DFT results

RbBeSb (P63/mmc) was studied in r2SCAN+rVV10, where its volume equals 29.3 Å³ per atom.
Zr4RuRh (#97) was studied in r²SCAN, where its volume equals 20.2 Å³ per atom.
Within r²SCAN, CuBe4Al (#186) is found to have a volume of 9.5 Å³ per atom.
Ba2Sc2O5 (Ima2) was studied in r²SCAN, where its volume equals 16.3 Å³ per atom.
Within GGA-PBE, CuCrOCl2 (#15) is found to have a volume of 17.6 Å³ per atom.
ZrSe3 (#11) was studied in r2SCAN+rVV10, where its volume equals 24.1 Å³ per atom. In experiments on it, the volume is 23.89 Å³/atom (diffraction).
KCoS2 (R-3m) was studied in GGA-PBE, where its volume equals 18.6 Å³ per atom.
KCuMn2O6 (#12) was studied in r2SCAN+U, where its volume equals 13.7 Å³ per atom.
Within r2SCAN+rVV10, Ag3CuF6 (R-3) is found to have a volume of 12.9 Å³ per atom.
Within GGA-PBE, ordered Hf0.5Zr0.5Co3B2 (#191) is found to have a volume of 10.3 Å³ per atom.
LiCaSb (#194) was studied in r²SCAN, where its volume equals 24.8 Å³ per atom.
Within GGA-PBE, Cs2NiAs2 (Cmcm) is found to have a volume of 33.5 Å³ per atom.
LiCuFe2TeS3 (P2221) was studied in r²SCAN, where its volume equals 20.7 Å³ per atom.
FeClF2 (#20) was studied in r2SCAN+U, where its volume equals 14.7 Å³ per atom.
LuU4O4S5 (#139) was studied in r²SCAN, where its volume equals 18.0 Å³ per atom. In the lab, it shows a volume of 17.65 Å³/atom (diffraction).
RbCaU2S4 (#166) was studied in GGA-PBE, where its volume equals 24.6 Å³ per atom.
AgBi6S9 (#12) was studied in r2SCAN+rVV10, where its volume equals 25.2 Å³ per atom. In experiments on it, the volume is 25.48 Å³/atom (diffraction).
Within r²SCAN, TaRuP (#62) is found to have a volume of 13.9 Å³ per atom.
La3SiBi2 (#63) was studied in r²SCAN, where its volume equals 33.9 Å³ per atom.
Within r²SCAN, B2O3 (#19) is found to have a volume of 11.1 Å³ per atom. In the lab, B2O3 (P3121) shows a volume of 9.05 Å³/atom (diffraction).
Within r²SCAN, cubic NiSe2 is found to have a volume of 18.3 Å³ per atom. Measurements on it find a volume of 17.67 Å³/atom (diffraction).
Within r²SCAN, WFeP2 (#11) is found to have a volume of 13.6 Å³ per atom.
Within r²SCAN, AgFeF4 (#148) is found to have a volume of 13.1 Å³ per atom.
Bi2InO4I (#123) was studied in r²SCAN, where its volume equals 18.0 Å³ per atom.